## Ir6Cd3AlGa2 (Cmmm, No. 65)
r2SCAN meta-GGA results
DOS within ~0.4 eV of EF: 0.367 states/eV per atom
frequency of the highest optical mode at Γ in the computed cell: 332.5 1/cm
mixing energy relative to Ir2CdAl and Ir2CdGa in the P4/mmm structure: 1.051 meV/atom

## CaMg2Sb2 (P-3m1, No. 164), biaxially strained by +1% in the (0001) plane
DFT (PBEsol) results
lattice constant a: 4.689 Å
unit-cell edge length c: 7.414 Å
D_calc: 3.907 g/cc
avg. NN distance rNN: 2.939 Å
d_min(Ca–first shell): 3.245 Å
longest Ca–neighbour distance in the first coordination sphere: 3.245 Å
experimental value: unstrained CaMg2Sb2 (Al2CaSi2 type, P-3m1): density = 3.95 g/cm³ (direct density measurement); unstrained CaMg2Sb2 (P-3m1): a = 4.649, c = 7.561 Å (polycrystal, powder X-ray diffraction)

## La2SbTe (P4/mmm, No. 123)
DFT (PBEsol) results
DOS within ~0.2 eV of EF: 0.442 states/eV per atom
avg. Fermi velocity vF: 6.097 10⁵ m/s
modulus of rigidity (Hill average): 31.09 GPa
E_VRH: 79.65 GPa
elastic stiffness coefficient c11: 100.1 GPa
elastic stiffness coefficient c12: 66.89 GPa

## AlMo5 (Cmmm, No. 65)
WC results
calculated E_gap: 0.00 eV

## Mg3ZnCd (Imm2, No. 44), at a pressure of 1.5 GPa
HSEsol results
DOS within ~0.2 eV of EF: 0.252 states/eV per atom

## Ba6InGaO10 (I-42m), +3% biaxial strain in the (001) plane, other dimensions held
CHGNet 0.3.0 (machine-learned potential) results
strain energy: 11.55 meV/atom
avg. in-plane stress (+ = tension): 2.901 GPa

## CrSb2 (I4/mcm, No. 140)
PBEsol+SOC results
net magnetic moment μ: 0.82 μB/atom
experimental value: saturation moment per atom = 0.4 μB (saturation moment)

## ZrO2 (P42/nmc), -2% uniaxial strain along [001]
DFT-LDA results
volume per atom: 10.6 A^3/atom
experimental value: unstrained ZrO2 (P42/nmc): volume = 11.16 Å³/atom (diffraction)

## MgNi (R-3m, No. 166)
PBEsol+SOC results
DOS within ~0.2 eV of EF: 0.749 states/eV per atom

## Ba2SrAs2 (P-3m1), +1.5% biaxial strain in the (0001) plane, other dimensions held
HSE06 hybrid DFT results
avg. NN distance rNN: 3.314 Å
d_min(As–first shell): 3.264 Å
longest As–neighbour distance in the first coordination sphere: 3.602 Å

## Ag2TeS (Cmc2_1, No. 36)
OFR2 results
calculated E_gap: 0.00 eV

## FeGeF6 (R-3, No. 148)
r2SCAN meta-GGA results
remark: doubtful: the run may have ended in a false, metastable or unconverged electronic or spin state
DOS within ~0.2 eV of EF: 0.664 states/eV per atom
spin polarization near the Fermi level: -100 %

## Pd2CuSn (P4/mmm, No. 123)
r²SCAN+SOC results
formation energy from the elements: -0.35 eV/atom

## Ba3SrZn2P2Sb2 (Pm, No. 6)
HSE06 hybrid DFT results
electron effective mass m*: 0.54 m0

## Rb2CdF2Cl2 (I4/mmm)
HSE06 hybrid DFT results
calculated minimum vertical band gap: 5.554 eV

## InGa2AlO6 (R-3), at 2.5 GPa
DFT (PBEsol) results
remark: without LO-TO splitting
highest-frequency Γ mode without LO–TO splitting: 690 1/cm

## fluorite-type NiSi2, +2% axial strain in the [110] direction
vdW-DF2 results
frequency of the lowest Γ-point optical mode (negative values denote imaginary frequencies): 247.6 1/cm

## CaMgO2 (Pmmn)
PET-MAD-S 1.6 (machine-learned potential) results
volume per atom: 11.6 A^3/atom

## In4AlSb5 (I-4m2, No. 119)
DFT-LDA results
calculated E_gap: 0.00 eV

## MgNbGa2 (P4/mmm, No. 123)
DFT-LDA results
elastic stiffness coefficient c13: 95.09 GPa
elastic stiffness coefficient c33: 190.9 GPa
elastic stiffness coefficient c44: 79.07 GPa
Poisson's ratio (Hill): 0.285
polycrystalline longitudinal elastic wave velocity vl: 5.414 km s⁻¹
transverse wave speed cT in a polycrystalline solid: 2.970 km s⁻¹

## MoRu2RhAl2 (P4mm, No. 99)
DFT (PBEsol) results
volume per atom: 13.5 A^3/atom

## elpasolite Cs2LiLaCl6
DFT (PBEsol) results
frequency of the lowest Γ-point optical mode (negative values denote imaginary frequencies): 17.86 1/cm

## Ga8TeSe7 (P3m1, No. 156), +1.5% axial strain in the [11-20] direction
r²SCAN+D3(BJ) results
lattice constant a: 3.801 Å
unit-cell edge length c: 32.30 Å
D_calc: 5.040 g/cc
avg. NN distance rNN: 2.456 Å
d_min(Te–first shell): 2.591 Å
longest Te–neighbour distance in the first coordination sphere: 2.596 Å

## CdHgZn2Se4 (Cm, No. 8), +2% axial strain in the [100] direction
Stillinger-Weber (force field) results
strain energy: 2.396 meV/atom
longitudinal stress in uniaxial tension (+) or compression (−): 1.530 GPa

## V2Os (P-3m1, No. 164)
DFT-LDA results
DOS within ~0.2 eV of EF: 0.581 states/eV per atom

## MnPd7 (Fm-3m, No. 225)
WC results
remark: not the ground state
DOS within ~0.2 eV of EF: 1.322 states/eV per atom
maximum spin magnetic moment on a single atom: 4.238 Bohr magnetons

## MnAl5 (P-62m, No. 189), biaxially strained by +0.5% in the (0001) plane
PET-OMat-S (machine-learned potential) results
volume per atom: 14.5 A^3/atom

## α-quartz SiO2 (P3221), +2% biaxial strain in the (0001) plane, other dimensions held
DFT (PBEsol) results
strain energy: 2.427 meV/atom
avg. in-plane stress (+ = tension): 1.464 GPa

## RbKTl2In4Te4 (C2/m, No. 12)
DFT (PBEsol) results
remark: without LO-TO splitting
highest-frequency Γ mode without LO–TO splitting: 112 1/cm

## ZrPtGa (P6_3/mmc, No. 194), +0.75% axial strain in the [11-20] direction
r2SCAN meta-GGA results
DOS within ~0.2 eV of EF: 0.549 states/eV per atom
strain energy: 0.673 meV/atom
longitudinal stress in uniaxial tension (+) or compression (−): 1.643 GPa

## CuInTe2 (I-42d)
DFT (PBEsol) results
frequency of the highest optical mode at Γ in the computed cell: 180.1 1/cm

## YBO3 (Pnma, No. 62)
HSE06 hybrid DFT results
calculated minimum vertical band gap: 5.798 eV